Simulation summary

[r²SCAN] Th₂AsH₃ in P-3m1: volume = 16 Å3/atom
[r²SCAN+rVV10] MnVO₃ in Cc: theoretical density = 5.11 g cm⁻³, E_compound − E_competing phases = 36 meV atom⁻¹, atomisation energy per atom = 5.80 eV per atom
[r²SCAN] Ca4Cu2Mn9O24 in Cm: volume = 11 Å3/atom
[r²SCAN] Mn₃CrS₄ in Pmn2₁: net magnetic moment μ = 0.1 μ_B/atom
[r²SCAN+rVV10] Ba₂Ir in P-3m1: net magnetic moment μ = 0.0 μ_B/atom
[r²SCAN+U] Ca2MnWO6 in R3: theoretical density = 5.58 g cm⁻³, E_compound − E_competing phases = 25 meV atom⁻¹
[GW (G0W0 from r²SCAN)] zinc-blende beryllium telluride, start: r²SCAN: calculated band gap = 3.3 eV [experiment: band gap = 2.7 eV (zincblende)]
[r²SCAN] Cu2O(SeO4) in C2/m: theoretical density = 4.70 g cm⁻³, E_compound − E_competing phases = 15 meV atom⁻¹, atomisation energy per atom = 3.76 eV per atom